Computed values

When Sc2BiAlO6 (R3) is calculated with MACE-MPA-0 (machine-learned potential) (remark: without LO-TO splitting), the top zone-centre optical mode is 623 cm⁻¹.
When InGaPSb (Pmm2, No. 25) (+2% biaxial strain parallel to (001)) is calculated with PBEsol (remark: without LO-TO splitting), the top zone-centre optical mode is 293 cm⁻¹.
When WZ indium arsenide is calculated with r2SCAN+D3(BJ)-ATM (remark: without LO-TO splitting), the top zone-centre optical mode is 215 cm⁻¹. Experiment gives InAs (P63mc) a highest zone-centre phonon of 217.2 cm⁻¹ (nanostructure, 78 K, Raman scattering).
We ran rigid-ion Morse (force field) on MgZnSnSiO₆ (R3, No. 146) (remark: without LO-TO splitting) and found that its top zone-centre optical mode is 831 cm⁻¹.
When NiFe₂ (Fm3̄m, No. 225) is calculated with LDA (remark: without LO-TO splitting), the top zone-centre optical mode is 278 cm⁻¹.
When CaCdBr₄ (C2/m, No. 12) is calculated with PET-OMat-S+D3(BJ) (machine-learned potential) (remark: without LO-TO splitting), the top zone-centre optical mode is 220 cm⁻¹.
We ran PBEsol on AgH (P63mc) (remark: without LO-TO splitting) and found that its top zone-centre optical mode is 1010 cm⁻¹.
When SrCdZnAs2 (P3m1) is calculated with PBEsol (remark: without LO-TO splitting), the top zone-centre optical mode is 191 cm⁻¹.
When BiCu (P6₃/mmc, No. 194) is calculated with PBE (remark: without LO-TO splitting), the top zone-centre optical mode is 186 cm⁻¹.
When B2 TiRu (Pm3̄m, No. 221) ((111) biaxial strain, ε∥ = +3.6%, ε⊥ = 0) is calculated with MACE-MPA-0 (machine-learned potential) (remark: without LO-TO splitting), the top zone-centre optical mode is 184 cm⁻¹.
When Cd₂SeTe (R3m, No. 160) (+2% biaxial strain parallel to (0001)) is calculated with PET-OMAD-S (machine-learned potential) (remark: without LO-TO splitting), the top zone-centre optical mode is 171 cm⁻¹.
When ZrTi2SnO8 (Imm2) is calculated with SevenNet-0 (machine-learned potential) (remark: without LO-TO splitting), the top zone-centre optical mode is 732 cm⁻¹.
We ran MACE-MPA-0 (machine-learned potential) on RhCuAl₂ (P2/m, No. 10) (remark: without LO-TO splitting) and found that its top zone-centre optical mode is 313 cm⁻¹.
We ran MACE-MPA-0 (machine-learned potential) on Pb₂HfTiO₆ (R3m, No. 160) (remark: without LO-TO splitting) and found that its top zone-centre optical mode is 766 cm⁻¹.
When HfV₃O₈ (P4̄m2, No. 115) is calculated with MACE-MPA-0 (machine-learned potential) (remark: without LO-TO splitting), the top zone-centre optical mode is 641 cm⁻¹.
When HfNb5N6 (P-6m2) is calculated with PET-MAD-S 1.6 (machine-learned potential) (remark: without LO-TO splitting), the top zone-centre optical mode is 681 cm⁻¹.
We ran SevenNet-l3i5 (machine-learned potential) on In₇P₄As₂Sb (Cm, No. 8) (remark: without LO-TO splitting) and found that its top zone-centre optical mode is 320 cm⁻¹.
We ran PBEsol on Cd₃Se₂Te (Cmc2₁, No. 36) (-1.2% uniaxial strain parallel to [100]) (remark: without LO-TO splitting) and found that its top zone-centre optical mode is 188 cm⁻¹.
We ran PET-OMat-S (machine-learned potential) on BeY3PS4 (P-43m) (remark: without LO-TO splitting) and found that its top zone-centre optical mode is 600 cm⁻¹.
We ran MACE-MPA-0 (machine-learned potential) on Ni₇Al₂Ge₂ (P6̄m2, No. 187) (remark: without LO-TO splitting) and found that its top zone-centre optical mode is 375 cm⁻¹.
When W₂Mo₂S₇Se (Pm, No. 6) is calculated with MACE-MPA-0+D3(BJ) (machine-learned potential) (remark: without LO-TO splitting), the top zone-centre optical mode is 461 cm⁻¹.
We ran PET-OMat-S (machine-learned potential) on HfTiV₂O₈ (Imm2, No. 44) (remark: without LO-TO splitting) and found that its top zone-centre optical mode is 781 cm⁻¹.
We ran MACE-MPA-0 (machine-learned potential) on Hf2ZrSnO8 (Pmm2) (remark: without LO-TO splitting) and found that its top zone-centre optical mode is 658 cm⁻¹.
When PaOBr3 (C2/m) (+2.4% shear strain between [100] and [010]) is calculated with rVV10 (remark: without LO-TO splitting), the top zone-centre optical mode is 554 cm⁻¹.
When WMoS2Se2 (P-6m2) (+2% uniaxial strain along [1-100]) is calculated with PET-OMat-S+D3(BJ) (machine-learned potential) (remark: without LO-TO splitting), the top zone-centre optical mode is 417 cm⁻¹.
When Hf3NbO8 (P-4m2) is calculated with CHGNet 0.3.0 (machine-learned potential) (remark: without LO-TO splitting), the top zone-centre optical mode is 628 cm⁻¹.
We ran r2SCAN on BP (F-43m) (on the lattice of BAs) (remark: without LO-TO splitting) and found that its top zone-centre optical mode is 695 cm⁻¹. Experimentally, unstrained BP (zinc blende, F-43m) has a highest zone-centre phonon of 794 cm⁻¹ (300 K, Raman scattering).
We ran PET-OMat-S (machine-learned potential) on Li₂VNbSe₆ (P4/m, No. 83) (remark: without LO-TO splitting) and found that its top zone-centre optical mode is 223 cm⁻¹.
We ran LDA on AlAgTe₂ (P4̄2₁m, No. 113) (remark: without LO-TO splitting) and found that its top zone-centre optical mode is 273 cm⁻¹.
We ran SevenNet-l3i5 (machine-learned potential) on AgCuHgI4 (P222) (remark: without LO-TO splitting) and found that its top zone-centre optical mode is 134 cm⁻¹.
When SnSi₃CGe₃ (Cm, No. 8) is calculated with GFN1-xTB (tight binding) (remark: without LO-TO splitting), the top zone-centre optical mode is 633 cm⁻¹.
When CuMn₂InTe₄ (I4̄2m, No. 121) is calculated with MACE-MPA-0 (machine-learned potential) (remark: without LO-TO splitting), the top zone-centre optical mode is 173 cm⁻¹.